Calculated properties

We ran PBEsol on Cd₃La₂Y in P-3m1 and found that its DOS near EF (about ±0.4 eV) is 1.058 states/eV per atom and its enthalpy of mixing ΔH_mix from the Pm-3m end members LaCd and YCd is 17.66 meV/atom.
As measured, TeZn (F-43m) has a volume of 28.22 Å³/atom (diffraction). We ran SOGGA on rock-salt TeZn in Fm-3m and found that its volume per atom is 22.2 Å³ per atom.
We ran SevenNet-0 (machine-learned potential) on Mo3RuCN3 in Pm and found that its volume per atom is 10.4 Å³ per atom.
When AgCuHgS₄Sn in I-4 (ε_biax = +1% in the (100) plane) is calculated with r²SCAN (remark: without LO-TO splitting), the ω_max(Γ) is 332 cm^-1.
We ran r2SCAN+D4 on AlGaSb₂ in Pmm2 and found that its formation energy per atom is -0.22 eV per atom.
When IrBiS in P213 is calculated with PBEsol, the volume per atom is 19.3 Å³ per atom.
We ran AFQMC on BaPbS₂ in Pm and found that its cohesive energy per atom is 4.317 eV per atom.
When CdZn3TeSSe2 in Amm2 is calculated with Stillinger-Weber (force field), the shear modulus (VRH average) is 31.47 GPa, the E_Hill is 82.55 GPa, the highest Gamma-point phonon wavenumber of the calculated cell is 403.8 cm^-1, the enthalpy of mixing ΔH_mix from the Amm2 end members CdZn₃S₂Se₂ and CdZn₃Te₂Se₂ is 48.61 meV/atom, the Voigt-Reuss-Hill Poisson ratio ν_VRH is 0.311 and the speed of sound (longitudinal, polycrystalline) is 4.657 km/s.
We ran HSE06 on BNbRu₃ in Pm-3m and found that its lowest optical-branch frequency at the BZ center (negative for an imaginary mode) is 70.28 cm^-1.
We ran PET-OMAD-S (machine-learned potential) on Cs₂PdTe₂ in Immm and found that its compression modulus is 21 GPa.
When BaBi₂O₆ in P-31m is calculated with PBEsol, the low-frequency dielectric constant is 12.4.
We ran HSE06 on W3Zn2CdAl6 in Fmmm and found that its theoretical band gap Eg is 0.00 eV.
We ran PBEsol on BaF₄Pb in P4/mmm (remark: doubtful: two programs disagree under PBEsol) and found that its low-frequency dielectric constant is 35.0.
When In6NP2As3 in P3m1 (-2% biaxial strain in the (0001) plane) is calculated with LC-ωPBE, the theoretical band gap Eg is 3.75 eV.
When CsAlSeS in Ama2 (+0.5% uniaxial strain along [001]) is calculated with MACE-MPA-0 (machine-learned potential), the strain energy Es is 0.027 meV/atom and the uniaxial stress (tension positive) is 0.053 GPa.
We ran WC on Ni₂Si₂Zr in I4/mmm (ε_biax = -1.2% in the (001) plane) and found that its DOS near EF (about ±0.2 eV) is 0.626 states/eV per atom.
We ran HSE06 on Ca3CdO4 in Pmmm (-0.5% biaxial strain in the (001) plane) and found that its theoretical minimum direct band gap is 4.262 eV.
When AlBa₂Ca in P4/mmm is calculated with PBEsol, the formation energy per atom is -0.05 eV per atom.
We ran r2SCANh on AsS₂Sc in P1 and found that its theoretical band gap Eg is 1.98 eV.
We ran LDA on CGeSi₂ in I-42d (ε_biax = -0.75% in the (001) plane) and found that its strain energy Es is 1.278 meV/atom and its average in-plane stress (tensile positive) is -1.864 GPa.
We ran LDA+U on MoPbO2 in C2/m and found that its net magnetic moment μ is 0.00 μ_B/atom.
When InV₂ in I4/mmm is calculated with AM05, the DOS near EF (about ±0.2 eV) is 0.738 states/eV per atom and the average electron speed at the Fermi level is 3.348 10⁵ m/s.
We ran rVV10 on S₂Se₅TeTi₄ in P3m1 and found that its DOS near EF (about ±0.4 eV) is 0.455 states/eV per atom.
When Ba₃O₆W in C2/m is calculated with PBEsol, the compression modulus is 100 GPa.